According to PBEsol, Al2CuMo5 (P-4m2) has a cell volume per atom of 14.7 Å³/atom.
At the r2SCAN level, K2Zn2ScInCl12 (C2) shows a cell volume per atom of 27.6 Å³/atom.
According to HSE06, AsBaBiMg2 (Cm) has a cell volume per atom of 30.4 Å³/atom.
According to MACE-MPA-0 (machine-learned potential), CaSSeY (R3m) has a cell volume per atom of 23.5 Å³/atom.
At the vdW-DF3-opt2 level, Cu2TaTi3 (P4/mmm) shows a cell volume per atom of 15.1 Å³/atom.
At the PET-OMat-S (machine-learned potential) level, Sc3SiSe2 (C2/c) shows a cell volume per atom of 20.6 Å³/atom.
According to rVV10, ordered Hf0.5Ti0.5TaSe4 (Cm) has a cell volume per atom of 23.4 Å³/atom.
At the r2SCAN level, AgB2Ba2S6 (C2/m) shows a cell volume per atom of 23.3 Å³/atom.
At the PBEsol level, AlGa2P3Si3 (Cm) shows a cell volume per atom of 20.2 Å³/atom.
At the MACE-MPA-0 (machine-learned potential) level, La2Pd6Ga (C2/m) shows a cell volume per atom of 19.5 Å³/atom.
At the MACE-MPA-0 (machine-learned potential) level, AuSbSn2 (R3m) shows a cell volume per atom of 27.2 Å³/atom.
According to HSE06, Ca2CdO3 (P-3m1) has a cell volume per atom of 13.6 Å³/atom.
At the rigid-ion Morse (force field) level, Mg5Zn7Ge6O24 (P1) shows a cell volume per atom of 13.4 Å³/atom.
According to r2SCAN, As2CuIn4LiS4 (Pmn2_1) has a cell volume per atom of 24.0 Å³/atom.
According to LDA, BaO2Tl2 (R-3m) has a cell volume per atom of 21.2 Å³/atom.
According to BEEF-vdW, Al5Zn3 (R-3m) has a cell volume per atom of 16.1 Å³/atom.
When ErGeTi (P4/nmm) is measured, the volume is 20.22 Å³/atom (diffraction). According to r2SCAN, ErGeTi (P4/nmm) has a cell volume per atom of 21.1 Å³/atom.
According to MACE-MPA-0 (machine-learned potential), B2CNi2Yb (I4/mmm) has a cell volume per atom of 10.9 Å³/atom.
According to PET-MAD-S 1.6 (machine-learned potential), Hf3ZrSe6 (R-3) has a cell volume per atom of 23.3 Å³/atom.
At the r2SCAN level, ordered ZrTe0.5Se1.5 (Cm) shows a cell volume per atom of 23.3 Å³/atom.
According to rVV10, CNbSe2Ta (Cm) has a cell volume per atom of 17.9 Å³/atom.
Experimentally, GeI2La2 (P-3m1) has a volume of 37.29 Å³/atom (diffraction). At the vdW-DF-C09 level, GeI2La2 (C2/m) shows a cell volume per atom of 36.1 Å³/atom.
According to r2SCAN+D3(BJ)-ATM+SOC, Ta5W3 (Im-3m) has a cell volume per atom of 17.0 Å³/atom.
Measurements on Co3Mo (P63/mmc) find a volume of 11.69 Å³/atom (diffraction). At the EAM (force field) level, Co3Mo (Pmmn) (remark: doubtful: it relaxed to a cell whose proportions differ from the given one's by over 8%) shows a cell volume per atom of 12.1 Å³/atom.